Simulation summary

Formula  Space group  System  Functional  Volume [Å³/atom]  experiment
AuCu2Sn3  Cm  +1.5% biaxial strain in the (001) plane  GGA-PBE  21.2  -
YFeNi4Se8  F-43m  at 3 GPa  MACE-MPA-0 (machine-learned potential)  19.9  -
wurtzite CdS  #186  -  optB88-vdW  26.1  volume 25.12 Å³/atom (diffraction)
defect chalcopyrite HgGa2Se4  I-4  -  PW91  26.6  -